Q: What does LDA+U give for tetragonal HfTiO4 [P-4m2]?
A: The calculated band-gap energy is 2.35 eV.
Experimentally, HfTiO4 (orthorhombic, Pbcn) has an optical gap of 3.42 eV (film, annealed, indirect allowed transition, XPS Hf:Ti 0.38:0.62, optical absorption).

Q: What does DFT-PBEsol give for TiCo3Al2 [P-3m1]?
A: The electronic DOS in a window of about ±0.2 eV centered on the Fermi energy is 0.580 states/eV per atom, the spin polarization near EF is 59.21 % and the maximum atom-resolved spin moment is 0.378 μB.

Task: estimate the PET-OMAD-S (machine-learned potential) result for Ti3NbCo12 [Cmmm] (at 2.5 GPa).
Answer: volume 11.0 Å³ per atom

Task: estimate the rev-vdW-DF2 result for 1T-HfSe2.
Answer: volume 25.2 Å³ per atom

Q: What does PET-OMAD-S (machine-learned potential) give for cubic Sc2La [Fd-3m] (remark: without LO-TO splitting)?
A: The highest optical phonon frequency at Γ is 148 cm^-1.

Q: What does MACE-MPA-0 (machine-learned potential) give for hexagonal VNbC2 [P-6m2]?
A: The lowest zone-center optical phonon frequency (negative if imaginary) is 168.9 cm^-1.

Task: estimate the PET-OMat-S (machine-learned potential) result for NaCl-type CdSe (+1.2% [111] uniaxial strain).
Answer: lowest zone-center optical phonon frequency (negative if imaginary) 76.62 cm^-1

Q: What does PET-OMat-S (machine-learned potential) give for rutile NbO2 [P42/mnm]?
A: The volume is 12.3 Å³ per atom.
Experimentally, NbO2 (I41/a) has a volume of 11.72 Å³/atom (diffraction).

Task: estimate the DFT-PBEsol result for trigonal LiAuSn2 [P-3m1] (-1.5% [0001] uniaxial strain, lateral dimensions fixed).
Answer: calculated band-gap energy 0.00 eV

Task: estimate the DFT-r2SCAN result for ThCr2Si2-type BaRh2As2 [I4/mmm] (+2% uniaxial strain along [100], other dimensions held).
Answer: mean nearest-neighbour (NN) spacing 2.649 Å, shortest As nearest-neighbour distance 2.446 Å and distance from As to its farthest first-shell neighbor 2.466 Å

Q: What does PET-OMat-S (machine-learned potential) give for cubic LaScFe4 [F-43m] (+3% [001] uniaxial strain)?
A: The strain energy per atom is 3.829 meV atom⁻¹ and the uniaxial stress (+ tensile, − compressive) is 2.613 GPa.

Q: What does DFT-PBEsol give for delta3-MoN (-1% equibiaxial strain in (0001))?
A: The lattice parameter a is 5.623 Å, the length of lattice vector c is 5.650 Å, the calculated density is 9.441 g cm⁻³, the mean nearest-neighbour (NN) spacing is 2.126 Å and the (0001) out-of-plane strain is 0.619 %.
Measurements on unstrained MoN (hexagonal, N superlattice, P63mc) find a = 5.725, c = 5.608 Å. Measurements on unstrained MoN (phase not stated) find a density of 9180 kg/m³.

Task: estimate the DFT-PBEsol result for 2H-AlN (+2% [11-20] uniaxial strain).
Answer: static k value 8.8
In experiments on unstrained AlN (2H, P63mc), the static permittivity is 8.5.

Q: What does PET-MAD-S 1.6 (machine-learned potential) give for tetragonal VMoZn6 [P4/mmm]?
A: The Hill-averaged shear modulus GH is 77.02 GPa, the Young's modulus (Voigt–Reuss–Hill average) is 193.8 GPa, the C11 is 203.6 GPa, the C12 is 100.2 GPa, the C13 is 98.87 GPa and the C33 is 199.9 GPa.

Q: What does DFT-PBE give for tetragonal MnFePt6 [P4/mmm] (-0.8% equibiaxial strain in (100))?
A: The electronic DOS in a window of about ±0.2 eV centered on the Fermi energy is 0.803 states/eV per atom, the spin polarization near EF is 2.13 % and the maximum atom-resolved spin moment is 3.780 μB.

Task: estimate the DFT-r2SCAN result for monoclinic Cr3V2O8 [P21].
Answer: maximum atom-resolved spin moment 2.970 μB